Formula, Symmetry, System, Method, Remark, Calculated band gap [eV], experiment
GaAlPAs, "P3m1, trigonal", "+3% biaxial strain in (0001), no Poisson relaxation", WC, -, 0.71, -
TiSn3S7Te, "P3m1, trigonal", uniaxial strain ∥ [11-20]: +2.4%, DFT-HSE06, -, 0.00, -
Sr2OTe, P4/nmm, -, B3LYP, -, 3.34, -
RbLi2CrO4, "I-42m, tetragonal", ferromagnetic (001) planes stacked antiferromagnetically, LDA+U, -, 1.37, -
GeSe, P63/mmc, at 2 GPa, HSE12, -, 0.00, "GeSe (Pnma) at ambient pressure: band gap = 1.0 eV (single crystal, optical absorption)"
Hf2OCl5, "I4/mmm, tetragonal", -, mBEEF, -, 0.00, -
K4Cu2PSb, "Amm2, orthorhombic", -, DSH, -, 2.23, -
InAl4AsSb4, "Imm2, orthorhombic", in the unit cell of GaAl4AsSb4, GW (G0W0 from r²SCAN), -, 1.90, -
CO2 (carbon dioxide), "Pnma, orthorhombic", at p = 1.5 GPa, rev-vdW-DF2, -, 6.54, -
SrFeRuO6, "P-31m, trigonal", -, DFT-PBEsol, "doubtful: the run may have ended in a false, metastable or unconverged electronic or spin state", 0.00, -
C27H22N2O, "P-1, triclinic", -, DD-r²SCANH, -, 3.51, -
CuInSnTeSe3, "P1, triclinic", uniaxial strain ∥ [010]: -2.4%, DFT-HSE06, -, 1.21, -
alpha-N, Pa-3, started as P213, HSE06+D3, -, 9.58, "N2 (Pa-3): optical gap = 8.5 eV (film, 6 K, VUV absorption)"
YAlGeO5, "Pbam, orthorhombic", (010) in-plane biaxial strain of +4.5%, DFT-HSE06, -, 5.50, -
Mn2NiMoO6, "R3, rhombohedral", at p = 6 GPa, DFT-HSE06, doubtful, 0.00, -
Y2MnZrS6, "R3, rhombohedral", parallel spin alignment, DD-RSH-CAM, -, 2.50, -
In4GeS3, "I4/mmm, tetragonal", at p = 0.5 GPa, DFT-HSE06, -, 0.00, -
PbGe2Si5, "Pmm2, orthorhombic", -, DFT-HSE06, -, 0.47, -
MoRu3Ni2, "Amm2, orthorhombic", "uniaxial ε_[100] = +2%, ε_⊥ = 0", DFT-HSE06, -, 0.00, -
BiS2 (bismuth disulfide), "C2/m, monoclinic", -, HSE06+D3, -, 1.78, "band gap = 1.1 eV (monoclinic high-pressure phase, powder, UV-Vis-NIR spectroscopy)"
NbMoS4, P-3m1, -, DFT-HSE06, -, 0.00, -
Zr2CuAl, P4/mmm, -, DFT-HSE06, -, 0.00, -
Mn5FePt2Ni8, "P-1, triclinic", (001) in-plane biaxial strain of -3%, DFT-PBEsol, doubtful, 0.00, -
Lu4SiGeS2, Cmmm, -, OFR2, -, 0.00, -